Computed values

formula, space group, system, lab value, method, remark, result
MgSe, P63/mmc, -, -, rev-vdW-DF2, -, volume per atom 25 A^3/atom
Pt6SnTi, P4/mmm, -, -, optB88-vdW, -, DOS near EF (about ±0.2 eV) 0.351 states/eV per atom
Au5Cu3, I4mm, at 8 GPa, -, r2SCAN, -, a 3.959 Å; cell length c 14.98 Å; ρ 16.62 g/cm^3; mean nearest-neighbour distance 2.634 Å; shortest bond length from Cu to its first coordination sphere 2.554 Å; longest Cu bond length in the first coordination shell 2.800 Å
Al5Co4Mn, P4/mmm, uniaxial strain ε = -0.75% along [100], -, PBEsol, -, "DOS near EF (about ±0.2 eV) 0.468 states/eV per atom; spin polarisation near the Fermi level -14.29 %; highest spin magnetic moment among all atomic sites 1.926 μB; E_strain 0.552 meV per atom; uniaxial stress (+ tensile, − compressive) -1.841 GPa"
Mg2MnN4Zr, P2/m, at the lattice parameters of Mg2ZrTiN4, -, r2SCAN, -, calculated energy gap 0.4 eV
Sc5Sb4Se, I4/m, +1.5% uniaxial strain along [100], -, LDA, -, calculated energy gap 0.0 eV
ordered TiTa0.5Nb2.5, P42/mmc, -, -, N12, -, calculated energy gap 0.0 eV
SbCl5, P21/c, at 3 GPa, -, rVV10, -, calculated lowest direct band-gap energy E_dir 1.259 eV
InNiPd3Sb, P3m1, -, -, RPA@r2SCAN, -, E_f -0.4 eV per atom
Al5Ni4Ru, P4/mmm, uniaxial strain ε = -0.75% along [001], -, r2SCAN, -, a 2.935 Å; cell length c 14.00 Å; ρ 6.481 g/cm^3; mean nearest-neighbour distance 2.498 Å; shortest bond length from Ni to its first coordination sphere 2.481 Å; longest Ni bond length in the first coordination shell 2.935 Å
CdHg3S4, P-43m, -, -, r2SCAN, -, a 5.924 Å; ρ 6.730 g/cm^3; mean nearest-neighbour distance 2.557 Å; shortest bond length from Hg to its first coordination sphere 2.570 Å; longest Hg bond length in the first coordination shell 2.570 Å
Ni7Zn3, C2/m, -, -, PBEsol+DMFT, -, calculated energy gap 0.0 eV
Cs2PtCl4IBr, I4mm, -, -, HSE06, -, calculated energy gap 2.1 eV
MgHg2ZnTe4, P-4m2, on the lattice of CdHg2ZnTe4, -, LDA, -, calculated energy gap 0.1 eV
AlC2Cr2Ta, P63/mmc, -, -, AM05, -, DOS near EF (about ±0.4 eV) 0.622 states/eV per atom; spin polarisation near the Fermi level 23.53 %; highest spin magnetic moment among all atomic sites 1.426 μB
Mo8NbW2, C2/m, under biaxial strain of -0.8% in the (010) plane, -, r2SCAN+SOC, -, DOS near EF (about ±0.4 eV) 0.501 states/eV per atom
CaCoO2, P4/mmm, at 4 GPa, -, SevenNet-l3i5 (machine-learned potential), -, volume per atom 12 A^3/atom
Br4Cl2CsLiTe, C2, at 8 GPa, -, GLLB-SC, -, harmonic mean of the directional hole effective masses 0.846 m_e
InLiS, R-3m, -, -, HSE06, -, calculated energy gap 0.0 eV
Br6IrZn, R-3, -, -, r2SCAN, -, volume per atom 25 A^3/atom
BTa, Cmcm, under biaxial strain of -0.5% in the (001) plane, unstrained BTa (Cmcm): volume 11.21 Å³/atom (diffraction), CHGNet 0.3.0 (machine-learned potential), -, volume per atom 11 A^3/atom
α-CO, P213, "-3.6% uniaxial strain along [001], other dimensions held", -, HSE06+D3, -, mean nearest-neighbour distance 1.131 Å; shortest bond length from O to its first coordination sphere 1.131 Å; longest O bond length in the first coordination shell 1.131 Å
Co2Fe2Ga, R-3m, -, -, PET-OMat-S (machine-learned potential), -, incompressibility 165 GPa
LiO2Ta, P63/mmc, -, -, SevenNet-0+D3(BJ) (machine-learned potential), -, incompressibility 181 GPa
Co3Fe3Mn2, R-3m, -, -, MEAM (force field), without LO-TO splitting, highest Γ-point phonon frequency 287 cm⁻¹
Ir7Zr, Fm-3m, uniaxial strain ε = -1% along [110], -, r2SCAN, -, "DOS near EF (about ±0.2 eV) 0.692 states/eV per atom; E_strain 2.534 meV per atom; uniaxial stress (+ tensile, − compressive) -5.483 GPa"
AlLiSe4Zn2, I-4, -, -, PET-MAD-S 1.6 (machine-learned potential), -, lowest zone-center optical phonon frequency (negative if imaginary) 78.03 cm⁻¹
Al2C2CrZr3, P3m1, at the lattice parameters of Ta3CrAl2C2, -, HSE06, -, calculated energy gap 0.0 eV
LiLuTe2, R-3m, -, -, TASK, -, electron band mass 0.38 m_e
Ag3Au2, P2/m, -, -, SevenNet-l3i5 (machine-learned potential), -, lowest zone-center optical phonon frequency (negative if imaginary) 43.75 cm⁻¹
Ba3Mo2O9, R-3m, -, -, PET-OMat-S (machine-learned potential), -, GH 46.97 GPa; Young's modulus E in the Hill approximation 119.2 GPa; C11 182.8 GPa; C12 59.57 GPa; C13 44.50 GPa; C33 128.5 GPa
InPt2, P63/mmc, at 15 GPa, -, r2SCAN, -, a 4.456 Å; cell length c 5.518 Å; ρ 17.67 g/cm^3; mean nearest-neighbour distance 2.635 Å; d_min(Pt–any atom) 2.573 Å